DFT results

## tetragonal TiSiO$_4$ (titanium orthosilicate) [I-4], (001) in-plane biaxial strain of +3%
PBEsol results
lattice constant a: 5.746 Å
lattice constant c: 7.525 Å
density: 1.871 g/cm³
mean distance to the nearest neighbour: 1.659 Å
longest distance from O to its first shell of neighbours: 1.804 Å
strain normal to the (001) plane: -4.610 %

## trigonal AgAlS$_2$ (silver thioaluminate) [P3m1], (0001) in-plane biaxial strain of -3%
r2SCAN results
lattice constant a: 3.411 Å
lattice constant c: 6.960 Å
density: 4.710 g/cm³
mean distance to the nearest neighbour: 2.384 Å
shortest distance from Ag to its first shell of neighbours: 2.421 Å
longest distance from Ag to its first shell of neighbours: 2.704 Å
observed: unstrained AgAlS2 (chalcopyrite, I-42d): density 3.94 g/cm³; unstrained AgAlS2 (P3m1): a = 3.5, c = 6.84 Å (diffraction)

## PdAuZn [Cm], -2.25% biaxial strain in the (001) plane
r2SCAN results
lattice constant a: 8.373 Å
lattice constant b: 3.861 Å
lattice constant c: 5.715 Å
density: 13.57 g/cm³
mean distance to the nearest neighbour: 2.633 Å
shortest distance from Zn to its first shell of neighbours: 2.581 Å

## monoclinic NiPtAg$_2$O$_4$ [P2/m], under uniaxial strain of -1.5% in the [010] direction
HSE06 results
lattice constant a: 6.176 Å
lattice constant b: 2.887 Å
lattice constant c: 6.388 Å
density: 8.697 g/cm³
mean distance to the nearest neighbour: 1.989 Å
shortest distance from Ni to its first shell of neighbours: 1.880 Å

## rhombohedral AlBN$_2$ [R3m], under uniaxial strain of -0.8% in the [0001] direction
r2SCAN results
lattice constant a: 2.856 Å
lattice constant c: 13.86 Å
density: 3.348 g/cm³
mean distance to the nearest neighbour: 1.639 Å
shortest distance from Al to its first shell of neighbours: 1.798 Å
longest distance from Al to its first shell of neighbours: 1.860 Å

## monoclinic SnMo$_2$S$_5$Se [Cm]
r2SCAN+rVV10 results
lattice constant a: 13.76 Å
lattice constant b: 3.342 Å
lattice constant c: 8.700 Å
density: 4.878 g/cm³
mean distance to the nearest neighbour: 2.459 Å
β of the conventional cell: 110.6 °

## Sr2PtH4 [I4/mmm], +2% biaxial strain in the (001) plane
HSE06 results
lattice constant a: 3.913 Å
lattice constant c: 13.90 Å
density: 5.840 g/cm³
mean distance to the nearest neighbour: 2.100 Å
shortest distance from Sr to its first shell of neighbours: 2.437 Å
longest distance from Sr to its first shell of neighbours: 2.792 Å

## rhombohedral Rb$_3$NbSeTe$_3$ [R3m], (0001) in-plane biaxial strain of +2.4%
r2SCAN results
lattice constant a: 12.92 Å
lattice constant c: 7.225 Å
density: 3.870 g/cm³
mean distance to the nearest neighbour: 2.875 Å
shortest distance from Se to its first shell of neighbours: 2.369 Å
longest distance from Se to its first shell of neighbours: 2.369 Å

## tetragonal AgCuSc$_2$Se$_4$ [I-42m]
r2SCAN results
lattice constant a: 6.011 Å
lattice constant c: 11.41 Å
density: 4.650 g/cm³
mean distance to the nearest neighbour: 2.496 Å
shortest distance from Sc to its first shell of neighbours: 2.577 Å
longest distance from Sc to its first shell of neighbours: 2.577 Å

## Ca4AsP11 [P1], -2% biaxial strain in the (100) plane
r2SCAN results
lattice constant a: 5.889 Å
lattice constant b: 7.654 Å
lattice constant c: 8.179 Å
density: 2.741 g/cm³
mean distance to the nearest neighbour: 2.384 Å
shortest distance from Ca to its first shell of neighbours: 2.928 Å

## rhombohedral Ga$_2$AlB$_2$P$_5$ [R3m]
r2SCAN results
lattice constant a: 3.606 Å
lattice constant c: 44.80 Å
density: 3.386 g/cm³
mean distance to the nearest neighbour: 2.139 Å

## rhombohedral HgIn$_4$P$_4$Se [R3m]
r2SCAN results
lattice constant a: 4.196 Å
lattice constant c: 51.93 Å
density: 5.428 g/cm³
mean distance to the nearest neighbour: 2.545 Å

## monoclinic ScSbSe$_3$ [P2$_1$/m]
r2SCAN+D3(BJ) results
lattice constant a: 6.996 Å
lattice constant b: 3.885 Å
lattice constant c: 9.637 Å
density: 5.117 g/cm³
mean distance to the nearest neighbour: 2.674 Å
β of the conventional cell: 90.02 °

## trigonal TaSi$_2$C$_3$ [P3m1], under uniaxial strain of +1% in the [0001] direction
r2SCAN results
lattice constant a: 3.158 Å
lattice constant c: 8.131 Å
density: 6.457 g/cm³
mean distance to the nearest neighbour: 1.936 Å
shortest distance from C to its first shell of neighbours: 1.910 Å
longest distance from C to its first shell of neighbours: 2.181 Å

## tetragonal Hf$_2$Ge [I4/mcm], (001) in-plane biaxial strain of -2%
r2SCAN results
lattice constant a: 6.475 Å
lattice constant c: 5.334 Å
density: 12.76 g/cm³
mean distance to the nearest neighbour: 2.747 Å
shortest distance from Hf to its first shell of neighbours: 2.787 Å
longest distance from Hf to its first shell of neighbours: 3.462 Å
observed: unstrained Hf2Ge (I4/mcm): a = 6.596, c = 5.291 Å (polycrystal, X-ray powder diffraction)

## Sr2La2Ag2SeS5 [Cm]
r2SCAN results
lattice constant a: 18.09 Å
lattice constant b: 4.129 Å
lattice constant c: 8.514 Å
density: 4.894 g/cm³
mean distance to the nearest neighbour: 2.799 Å
β of the conventional cell: 104.2 °